First-principles data

Ti4In2CN (P-3m1), +3% uniaxial strain along [11-20] | DFT-PBEsol | volume: 14.6 Å³/atom
1T-HfSe2 (P-3m1) | vdW-DF-C09 | volume: 24.4 Å³/atom
B20 CoSi (P2$_{1}$3, cubic), -3% uniaxial strain along [110] | GFN1-xTB (tight binding) | volume: 11.4 Å³/atom
rock-salt CsF (Fm-3m) | DFT-PBEsol | volume: 26.3 Å³/atom; vs measured: volume 27.11 Å³/atom (diffraction)
NiCoTi$_{4}$ (F$\bar{4}$3m, cubic) | DFT-PBE | volume: 14.8 Å³/atom
TaLiO$_{3}$ (P4/mbm, tetragonal) | MACE-MPA-0 (machine-learned potential) | volume: 11.7 Å³/atom; vs measured: TaLiO3 (R3c): volume 10.57 Å³/atom (293 K, diffraction)
TaSiC$_{2}$ (P$\bar{4}$m2, tetragonal) | DFT-r2SCAN | volume: 12.3 Å³/atom
MnCoFe$_{2}$ (P4/mmm, tetragonal) | PET-OMat-S (machine-learned potential) | volume: 11.3 Å³/atom
alpha-MgCl$_{2}$ (R$\bar{3}$m, rhombohedral) | rev-vdW-DF2 | volume: 22.1 Å³/atom; vs measured: volume 21.88 Å³/atom (diffraction)
InBAsP (R3m, rhombohedral) | PET-MAD-S 1.6 (machine-learned potential) | volume: 19.2 Å³/atom
Si2Ge5C (P3m1) | DFT-PBE | volume: 20.1 Å³/atom
ZrPbO$_{3}$ (Cmcm, orthorhombic) | DFT-r2SCAN | volume: 14.2 Å³/atom; vs measured: ZrPbO3 (Pbam): volume 14.25 Å³/atom (300 K, diffraction)
WMoTe4 (P-6m2) | DFT (LDA) | volume: 24.2 Å³/atom
YGa$_{3}$In$_{2}$N$_{6}$ (P3m1, trigonal) | DFT-PBEsol | volume: 13.8 Å³/atom
Ta$_{4}$CN$_{3}$ (R$\bar{3}$m, rhombohedral) | DFT-PBEsol | volume: 10.7 Å³/atom
AlRh (R$\bar{3}$m, rhombohedral) | PET-OMat-S (machine-learned potential) | volume: 14.2 Å³/atom